Computed values

Within DFT (r2SCAN), DyAl2Ge2(10-13) surface in #164 is found to have a workfunction of 4.13 eV.
Within DFT (r2SCAN), Mn2Rh in #63 is found to have a net magnetization of 0.00 μB per atom.
Within DFT (r2SCAN), Mo3B2 in P4/mbm is found to have a ΔE_f of -0.40 eV/atom.
BiPdTe(210) surface in #198 was studied in DFT (r2SCAN), where its workfunction equals 4.60 eV.
Within DFT (r2SCAN), Co5GaB2 in #71 is found to have a ΔE_f of -0.11 eV/atom.
Li2EuSiS4 in #121 was studied in DFT (r2SCAN) (remark: the magnetic order is undecided), where its largest site-resolved magnetic moment equals 6.88 μB, its saturation magnetic polarisation J_s equals 0.51 T and its energy advantage of parallel spin alignment over the best alternative arrangement equals 0.0 meV per magnetic atom.
The (10-1) surface of Cu2CdSnSeS3 in Cm was studied in DFT (r2SCAN) (remark: may be polar), where its γ_surf equals 0.48 J/m2.
Zr6CI12 in #148 was studied in DFT (r2SCAN), where its modulus of rigidity equals 10 GPa and its Young's modulus equals 23 GPa.
Within G0W0 from r2SCAN, Sr2ZrNb4O9 in #123 is found to have a quasiparticle band narrowing at the Fermi energy (G₀W₀ on top of r²SCAN) of -4 %, a r2SCAN+G0W0 occupied QP bandwidth of 9.03 eV and a G0W0 quasiparticle weight at the Fermi level (r2SCAN starting point) of 0.646.
Within rev-vdW-DF2, tetragonal BiOCl in #129 is found to have a crystal density of 7.64 g/cm³ and a signed distance to the hull of all other phases (positive above) of -115 meV/atom. Measurements on it find a density of 7.717 g/cm³ (tetragonal, E0_1 type).
Tb2NCl2 in #164 was studied in Boltzmann equation in r2SCAN+D4, where its off-diagonal share of the lattice thermal conductivity at room temperature from r2SCAN Boltzmann transport equals 0.33 % and its mean phonon Γ/ω (r2SCAN+vdW, 300 K) equals 0.6 %.
Within r2SCAN+rVV10, Bi4Te3S3(010) surface in #8 is found to have a γ_surf of 0.55 J/m2.
Within DD-r2SCANH with spin-orbit coupling, AlSb in #216 is found to have an offset of the lowest direct gap above the band gap computed with DD-r²SCANH of 0.65 eV.
Within DFT (r2SCAN), Ti2HgN in #194 is found to have a cell volume per atom of 14.2 Å3/atom.
Within Boltzmann equation in PET-MAD, on a structure that the potential relaxed and DFT didn't, CaMg2Al2N4 in #1 (temperature: 300, grain: 20) is found to have a mean phonon thermal conductivity κ_ph at room temperature and 20 nm grain size from the Boltzmann transport equation with a machine-learned interatomic potential of 2.86 W/mK.
Co8Pt3 in #12 was studied in r2SCAN+rVV10, where its modulus of rigidity equals 89 GPa and its Young's modulus equals 237 GPa.
Within DFT (r2SCAN), Zr2Fe3Ir in #166 is found to have a ΔE_f of -0.43 eV/atom.
Within DFT (r2SCAN), MgZnPtO4(001) surface in #74 is found to have a γ_surf of 1.53 J/m2.
Within DFT (r2SCAN), NaSb in #14 is found to have a κ_L along the highest-κ direction at room temperature (r2SCAN, BTE) of 1.04 W/mK.
Within the bands' velocities (r2SCAN, with PBEsol's spin-orbit correction), Hf2Ta2C3 in #12 is found to have a bare plasma frequency from the r2SCAN functional, after any correction for spin-orbit effects of 3.81 eV.
Within r2SCAN+rVV10, chrysoberyl (BeAl2O4) is found to have a calculated bandgap energy of 7.36 eV. Experiment gives it a band gap of 9.0 eV (single crystal, 300 K, estimate from VUV reflection and luminescence excitation spectra).
Within r2SCAN+U, Mg3NiO4 in Pm-3m (remark: without scattering by spins) is found to have a κ_ph,a (300 K, r2SCAN+U BTE) of 38.07 W/mK, a b-axis κ_L at room temperature from the phonon BTE with r2SCAN+U of 38.07 W/mK, a lattice thermal conductivity along the c axis at room temperature (BTE, r2SCAN+U) of 38.07 W/mK, a maximum directional κ_L at room temperature from the r2SCAN+U phonon Boltzmann transport equation of 38.07 W/mK and a r2SCAN+U BTE mean phonon thermal conductivity at room temperature neglecting phonon-isotope scattering of 40.17 W/mK.
HfZn4 in #74 was studied in DFT (r2SCAN), where its net magnetization equals 0.00 μB per atom.
Within DFT (r2SCAN), MgTe in #216 is found to have a cell volume per atom of 34.0 Å3/atom. Measurements on MgTe (P63mc) find a volume of 33.00 Å³/atom (diffraction).